r²SCAN run on Al3GaBAs5 (100) surface (space group Imm2), film 7.7 angstroms in thickness finished: electron affinity (EA) = 4.42 eV
SG4 run on IrSc2Mg (space group Fm-3m), Hf at the Sc position, 1 of 16 replaced finished: N(E) within ~0.4 eV of EF = 0.649 states/eV per atom
r²SCAN run on Bi3InSSeTe4 (space group Cm) finished: electron band mass = 0.28 m_0
HSE run on scheelite-type calcium molybdenum oxide (space group I4_1/a), Lu at the Mo position, x_Lu = 12.5% finished: calculated largest Eg near the Fermi energy = 2.389 eV, calculated highest occupied to lowest unoccupied eigenvalue gap = 1.022 eV, net spin magnetic moment per cell = 3 μB, max. atomic spin moment ms = 0.654 μB [measured: undoped CaMoO4 (tetragonal scheelite, I41/a): band gap = 4.5 eV (single crystal, optical absorption)]
HSE run on OsLi3O4 (space group C2/m) (remark: not the ground state) finished: net spin moment = 0.38 Bohr magnetons per atom
GGA-PBEsol run on Sr3SSe2 (11-20) surface (space group P-3m1), film 10.8 angstroms in thickness finished: ionisation energy = 4.05 eV
r²SCAN run on BiSn3LiTe5 (11-20) surface (space group R3m), film 8.8 angstroms in thickness finished: surface energy σ = 0.24 J/m^2
SevenNet-0+D3(BJ) (machine-learned potential) run on AgCuF6 (space group R-3) finished: E_form = -1.09 eV per atom